formula  space group  case  theory  remark  result  expt.
Co2NiCuAl4  Amm2  -  PBEsol  -  Debye temperature derived from elastic moduli 536.8 K  -
GdTe2 (gadolinium ditelluride)  P4/nmm  [001] axis strained uniaxially by +2%  N12-SX  -  theoretical bandgap 0.0 eV  -
MgHfPb2O6  F-43m  -  r2SCAN+rVV10  -  volume 14 Å3/atom  -
C6H4BrNO  P2_1/c  external pressure of 4 GPa  HSE06+D3  -  d_max from N to its first coordination shell 1.336 Å; relative volume variation -19.40 %  -
MgCa  Pm-3m  -  GW (G₀W₀@PBE)  -  mean density of states in a window of roughly ±0.2 eV centred on EF 0.819 states/eV per atom  -
Cd2Sn2SeS3  I4/mmm  -  PET-MAD-S 1.6 (machine-learned potential)  -  lowest zone-center optical phonon frequency (negative if imaginary) -81.58 cm⁻¹  -
spinel MgNi2O4  -  -  r2SCAN+rVV10  -  net spin moment 0.3 μ_B/atom  -
Hg2MgSTe2  I-4m2  (110) biaxial strain, ε = +1%  B3PW91  -  theoretical bandgap 1.2 eV  -
PdAuCu2In8  I4/mmm  -  MS-PBEl  -  volume 22 Å3/atom  -
CdInN  P4/nmm  -  LDA  doubtful: it includes the strain energy of another functional's geometry  formation energy 0.3 eV atom⁻¹  -
HfSn2TiS8  C2/m  -  PBEsol+DMFT  -  maximum PM-phase persistent d-shell moment 0.029 μ_B; max. instantaneous d moment 1.401 μ_B  -
LaMnGe  P4/nmm  [001] axis strained uniaxially by -1%  r2SCAN+SOC  -  mean density of states in a window of roughly ±0.2 eV centred on EF 0.882 states/eV per atom; highest spin magnetic moment among all atomic sites 3.513 μ_B; largest orbital moment magnitude on any atom 0.003 μ_B  unstrained LaMnGe (P4/nmm): ordered moment = 3.58 μB (for Mn, 2 K, neutron powder diffraction)